Simulation summary

monoclinic MgCd2ZnS4 (Pm, #6); MACE-MPA-0 (machine-learned potential); volume: 24 Å³ per atom
rhombohedral ordered CdSe0.5Te0.5 (R3m, #160); bond-order (force field); volume: 31 Å³ per atom
monoclinic In2TaNbO8 (P2, #3), biaxially strained by +0.75% in the (010) plane; PET-OMAD-S (machine-learned potential); volume: 12 Å³ per atom
tetragonal InGaAlBAs4 (I-4, #82); DFT-r2SCAN; volume: 21 Å³ per atom
rhombohedral CsKBrI (R3m, #160); PET-OMAD-S (machine-learned potential); volume: 44 Å³ per atom
monoclinic Ba2Ag2Se3 (C2/m, #12); N12; volume: 28 Å³ per atom
Pt2Se3Te (P3m1); optB88-vdW; volume: 23 Å³ per atom
tetragonal LuPd2Si2 (I4/mmm, #139); DFT-PBEsol; volume: 16 Å³ per atom
V2TaNbC4 (P2/m); r2SCAN+SOC; volume: 10 Å³ per atom
tetragonal Ti2TaAl5 (I4/mmm, #139); DFT-PBEsol; volume: 16 Å³ per atom
rhombohedral ordered Mg0.5Cd0.5O (R-3m, #166), biaxially strained by +0.8% in the (0001) plane; PBEsol+D3(BJ); volume: 11 Å³ per atom
orthorhombic TaVWSi6 (Fmm2, #42); rSCAN; volume: 14 Å³ per atom
tetragonal In3PAs2 (I4/mmm, #139); GFN1-xTB (tight binding); volume: 20 Å³ per atom
chalcopyrite MgSiN2 (I-42d), at 10 GPa; PET-MAD-S 1.6+D3(BJ) (machine-learned potential); volume: 10 Å³ per atom
cubic ScAgGa2 (Fm-3m, #225); DFT-PBEsol; volume: 17 Å³ per atom
tetragonal Y2SiMoO8 (I-4, #82); DFT-HSE06; volume: 12 Å³ per atom
rock-salt HfC (Fm-3m), +2% biaxial strain in the (111) plane; SG4; volume: 13 Å³ per atom
rhombohedral Rh (R-3m, #166); GFN1-xTB (tight binding); volume: 14 Å³ per atom; vs measured: Rh (Fm-3m): volume 13.75 Å³/atom (diffraction)
orthorhombic Hg3Se2Te (Imm2, #44); PET-MAD-S 1.6 (machine-learned potential); volume: 32 Å³ per atom
orthorhombic Cu2GeTe3 (Imm2, #44), biaxially strained by +2% in the (010) plane; DFT-r2SCAN; volume: 28 Å³ per atom
chalcopyrite CdSnAs2 (I-42d, #122); DFT-HSE06; volume: 28 Å³ per atom
hexagonal Ti4N2PAs (P-6m2, #187); DFT-r2SCAN; volume: 12 Å³ per atom
rhombohedral CaTiO3 (R3c, #161); MACE-MPA-0 (machine-learned potential); volume: 12 Å³ per atom; vs measured: CaTiO3 (Pnma): volume 11.17 Å³/atom (diffraction)
trigonal ordered In0.25Al0.75P (P3m1, #156); GFN1-xTB (tight binding); volume: 23 Å³ per atom
Ra2LaSbO6 (R-3), -0.75% uniaxial strain along [11-20]; DFT-PBEsol; volume: 16 Å³ per atom
monoclinic Zr2LiS4 (P2/m, #10); DFT-r2SCAN; volume: 21 Å³ per atom
orthorhombic MgSn3Se4 (Cmmm, #65); r2SCAN-L; volume: 26 Å³ per atom
orthorhombic HfPt5 (Cmmm, #65); MACE-MPA-0 (machine-learned potential); volume: 16 Å³ per atom
C15b MgCu4Sn; r2SCAN+rVV10; volume: 14 Å³ per atom
tetragonal SrCaLa2Pt (P4/mmm, #123); SG4; volume: 38 Å³ per atom
fcc Ir (Fm-3m), -0.8% uniaxial strain along [110]; MEAM (force field); volume: 14 Å³ per atom; vs measured: unstrained Ir (Fm-3m): volume 14.15 Å³/atom (diffraction)
GeSe2 (Pbcn); HISS; volume: 24 Å³ per atom